Calculated properties

Au₃Sb₄Y₃ (space group I-43d, #220), (1 1 0)-oriented surface
functional: HSE06, as a correction to r2SCAN+rVV10
remark: about 0.4 eV less on a face of like energy
HSE06 E_vac − E_VBM at the most stable surface: 5.05 eV
electron affinity (EA) from the HSE06 hybrid functional: 4.09 eV

gamma-pearl ash
functional: HSE06 hybrid DFT
theoretical band gap: 6.0 eV

Ca2ZnGe2O7 (space group P-421m)
functional: r2SCAN meta-GGA
shear modulus: 18 GPa
modulus of elasticity: 51 GPa

CdNa₂S₂ (space group P3m1, #156)
functional: a fit to the RPA's screening (on r2SCAN's bands)
inverse screening length: 1.19 Å⁻¹

TiMoRe2 (space group Fm-3m)
functional: r2SCAN+rVV10
net spin moment: 0.0 μ_B/atom

Ba₇CrNb₄O₂₄V₄ (space group C2, #5)
functional: HSE06 hybrid DFT
theoretical band gap: 2.5 eV

ScZr2Co (space group Pnma), (011) surface, no spin
functional: r2SCAN meta-GGA
work function φ: 3.4 eV

Al₂O₇Si₂ (space group C2/c, #15), (1 1 -1)-oriented surface
functional: r2SCAN+rVV10
E_vac − E_VBM: 8.3 eV

Al₂Hf (space group Fd-3m, #227), (1 1 0)-oriented surface
functional: r2SCAN meta-GGA
work function φ: 4.3 eV

Sc2SbS (space group Pnma), (111) surface
functional: r2SCAN meta-GGA
r²SCAN adsorption energy of O: -2.745 eV

AgGa₅Te₈ (space group P-42m, #111)
functional: r2SCAN+rVV10
total (electronic + ionic) dielectric constant ε0 for screening of a point charge: 12.7

AlHf₄P (space group I422, #97), (2 1 1)-oriented surface
functional: r2SCAN+rVV10
surface formation energy: 2.3 J/m²

Ba8Sr2Au3IrO16 (space group Pmm2)
functional: r2SCAN meta-GGA
heat of formation: -2.1 eV per atom

NiSSn (space group Pca2₁, #29)
functional: r2SCAN+rVV10
mean surface energy of the equilibrium morphology: 1.083 J/m²
Wulff area ratio A_{hkl}/A_total for the dominant form: 29 %
Wulff shape flatness: 1.23
elongation of the Wulff shape: 1
sphericity of the Wulff shape: 0.93
formation energy of a 5 nm nanoparticle: -0.310 eV per atom

thortveitite-type magnesium diphosphate
functional: a hybrid's calculation of manganese's light (HSE06 ΔSCF on r2SCAN+U's structure, scaled to measurement)
emission energy Eem of Mn²⁺: 1.923 eV

Hg₂IO (space group C2/c, #15)
functional: r2SCAN meta-GGA
density: 8.65 g/cc
E_compound − E_competing phases: -1 meV per atom
energy of cohesion: 1.62 eV per atom